Experiment gives MgTa2O6 (P42/mnm) a band gap of 4.28 eV (absorption edge in optical transmission). When tetragonal magnesium ditantalate [P4₂/mnm] is calculated with r2SCANh, the theoretical E_gap is 4.3 eV. When hexagonal SnAl₂Au₂ [P6₃/mmc] is calculated with DFT-r2SCAN, the theoretical E_gap is 0.0 eV. In experiments on MgTiO3 (R-3), the band gap is 3.7 eV (298 K). When geikielite (magnesium titanium trioxide) is calculated with an optimally tuned hybrid, the theoretical E_gap is 6.1 eV. When Ag2SrSiS4 (I-42m) is measured, the band gap is 2.08 eV (tetragonal Ag2BaGeS4 type, powder, diffuse reflectance). When tetragonal Ag₂SrSiS₄ [I4̄2m] is calculated with DFT-HSE06, the theoretical E_gap is 1.8 eV. We ran DFT-HSE06 on monoclinic AlInTe₃ [Cc] and found that its theoretical E_gap is 1.6 eV. When V2As24O41 [P222] is calculated with DFT-HSE06, the theoretical E_gap is 3.3 eV. When trigonal SnTl₂Sb₂S₆ [P3̄] is calculated with DFT-HSE06, the theoretical E_gap is 1.7 eV. We ran DFT-r2SCAN on monoclinic ZnNa₂GeO₄ [P2/m] and found that its theoretical E_gap is 2.5 eV. We ran r2SCAN+rVV10 on monoclinic CdCu₂GeTeSe₃ [Cm] and found that its theoretical E_gap is 0.1 eV. When triclinic In₄Y₄O₁₁ [P1] is calculated with DFT-HSE06, the theoretical E_gap is 2.3 eV. When tetragonal Ca₄Sb₂Te [I4̄2d] is calculated with DFT-HSE06, the theoretical E_gap is 1.9 eV. We ran DFT-HSE06 on orthorhombic monochlorogermane [Cmc2₁] and found that its theoretical E_gap is 5.9 eV.